Q: What does DFT (PBE) give for MgZr2H6 in P-3m1?
A: The density ρ is 4.32 g/cm^3, the energy relative to the most stable decomposition products is 2 meV per atom, the cohesive energy (E_coh) is 3.50 eV per atom and the D(E_F) is 0.16 per eV per atom.

Task: estimate the r2SCAN+U result for Cs2CeHgI6 in Fm-3m.
Answer: ΔH_f -1.40 eV per atom

Q: What does r2SCAN+rVV10 give for Tl2ZnSiTe4 in I-42m?
A: The density ρ is 6.95 g/cm^3, the energy relative to the most stable decomposition products is -12 meV per atom and the cohesive energy (E_coh) is 3.00 eV per atom.

Task: estimate the r2SCAN+U result for NiU3O10 in P-1.
Answer: density ρ 7.69 g/cm^3 and energy relative to the most stable decomposition products -22 meV per atom

Q: What does DFT (PBE) give for Sc3Ti2GeSi4 in Cmcm?
A: The ΔH_f is -0.78 eV per atom.

Q: What does DFT (PBE) give for Sc7BCl12 in R-3?
A: The cell volume per atom is 22.7 Å³/atom.
Measurements on it find a volume of 21.75 Å³/atom (diffraction).

Task: estimate the DFT (PBE) result for CsK4CuO3 in P4/mmm.
Answer: ΔH_f -1.01 eV per atom

Q: What does r2SCAN+rVV10 give for Tl2CuBeCl6 in P21/m?
A: The ΔH_f is -1.25 eV per atom.

Task: estimate the r2SCAN meta-GGA result for Ba2BeBiN in Cmcm.
Answer: density ρ 4.47 g/cm^3, energy relative to the most stable decomposition products 163 meV per atom and cohesive energy (E_coh) 3.99 eV per atom

Task: estimate the r2SCAN meta-GGA result for La6NiCdSn in Immm.
Answer: net spin moment 0.00 μ_B/atom

Task: estimate the HSE06 hybrid DFT result for NbI2Br2 in P-1.
Answer: calculated minimum direct energy gap 1.47 eV

Q: What does r2SCAN+rVV10 give for Ta2BSe2 in P63/mmc?
A: The ΔH_f is -0.62 eV per atom.